Q: What does r²SCAN give for tetragonal VRe7 (P4/mmm, #123)?
A: The density is 19.27 g/cm³, the mean distance to the nearest neighbour is 2.646 Å, the lattice constant a is 4.331 Å, the lattice constant c is 6.220 Å and the mean distance from the Re site to its 8 nearest neighbours is 2.672 Å.

As measured, SrCuO2 (Cmcm) has an optical gap of 1.42 eV (roughly, for light polarised along the Cu–O chains, at 300 K, by optical absorption and photoreflectance, on a single crystal).
Task: estimate the HISS result for orthorhombic SrCuO2 (uniaxial strain ε = -1% along [010]) (remark: doubtful).
Answer: calculated band gap 1.5 eV

Q: What does PET-OMat-S (machine-learned potential) give for LaMn12 (I4/mmm)?
A: The volume is 13 Å³/atom.

Task: estimate the r2SCAN+rVV10 result for monoclinic CuCl2 (P2_1/c, #14).
Answer: magnetic moment 0.3 μB/atom

Experiment gives unstrained VPt3 (Pm-3m) a volume of 14.59 Å³/atom (diffraction).
Task: estimate the r²SCAN result for cubic VPt3 (Pm-3m, #221) (under biaxial strain of +1% in the (001) plane).
Answer: volume 15 Å³/atom

Task: estimate the PBEsol result for tetragonal TaMoCo5Ru (P4/mmm, #123).
Answer: formation energy -0.2 eV/atom

Task: estimate the SevenNet-0 (machine-learned potential) result for rhombohedral Ti3Ru4Sb (R-3m, #166).
Answer: volume 15 Å³/atom

Task: estimate the r²SCAN result for W3CrB4 (Imm2) (-1.5% uniaxial strain along [100]).
Answer: volume 10 Å³/atom

Task: estimate the PBEsol result for tetragonal Ni3In4Sn (P4mm, #99).
Answer: formation energy -0.1 eV/atom

In experiments on YPo (Fm-3m), a = 6.251 Å (diffraction).
Q: What does PBEsol give for YPo (Fm-3m)?
A: The density is 8.104 g/cm³, the mean distance to the nearest neighbour is 3.125 Å, the lattice constant a is 6.250 Å and the mean distance from the Y site to its 6 nearest neighbours is 3.125 Å.

Task: estimate the r²SCAN result for monoclinic Co2Ir2CuRu2 (Pm, #6).
Answer: formation energy 0.2 eV/atom

Task: estimate the r²SCAN result for rhombohedral Nb2CoAl3 (R-3m, #166).
Answer: density 6.139 g/cm³, mean distance to the nearest neighbour 2.581 Å, lattice constant a 5.104 Å, lattice constant c 11.71 Å and mean distance from the Nb site to its 16 nearest neighbours 2.963 Å

Task: estimate the mBEEF result for trigonal Rh2Al2Si (P-3m1, #164).
Answer: volume 15 Å³/atom

Q: What does r²SCAN give for rhombohedral MgIn2HfO6 (R-3, #148) (remark: doubtful: the cells may differ in a second way, such as a distortion that only some of them made, so their differences needn't come from the stated change)?
A: The shear modulus (Hill average) is 77.77 GPa, the Young's modulus (Hill average) is 197.6 GPa, the elastic constant C11 is 274.6 GPa, the elastic constant C12 is 115.1 GPa, the elastic constant C13 is 76.49 GPa and the elastic constant C33 is 220.6 GPa.

Task: estimate the mTASK result for tetragonal AgMn2GaSe4 (I-42m, #121) (remark: not the ground state).
Answer: largest spin moment on one atom 4.596 μB

Q: What does SCAN give for Hf2PtS6 (R-3) (remark: doubtful: it includes the strain energy of another functional's geometry)?
A: The formation energy is -1.3 eV/atom.